{"formula": "rock-salt lanthanum mononitride", "sg": "Fm-3m", "xc": "SCAN", "volume [Å³/atom]": 18.6, "expt.": "volume 18.50 Å³/atom (diffraction)"}
{"formula": "tetragonal lanthanum copper oxysulfide (LaCuOS)", "sg": "P4/nmm", "xc": "rVV10", "volume [Å³/atom]": 17.4, "expt.": "volume 17.00 Å³/atom (diffraction)"}
{"formula": "orthorhombic Mn3B4", "sg": "Immm", "xc": "LAK", "volume [Å³/atom]": 8.5, "expt.": "volume 8.24 Å³/atom (diffraction)"}
{"formula": "orthorhombic CePt", "sg": "Cmcm", "xc": "SCAN", "volume [Å³/atom]": 23.1, "expt.": "volume 23.78 Å³/atom (diffraction)"}
{"formula": "chalcopyrite zinc tin diarsenide", "sg": "I-42d", "xc": "MS2", "volume [Å³/atom]": 25.2, "expt.": "volume 25.04 Å³/atom (diffraction)"}
{"formula": "ScCu2", "sg": "I4/mmm", "xc": "PET-OMATPES (a learned potential that was trained on r2SCAN), at its own relaxed structure and not DFT's", "volume [Å³/atom]": 14.9}
{"formula": "tetragonal BaMn2P2", "sg": "I4/mmm", "xc": "DFT-PBE", "volume [Å³/atom]": 20.0, "expt.": "volume 21.29 Å³/atom (diffraction)"}
{"formula": "calcite-type iron(III) borate", "sg": "R-3c", "xc": "AM05", "volume [Å³/atom]": 8.8, "expt.": "volume 8.95 Å³/atom (diffraction)"}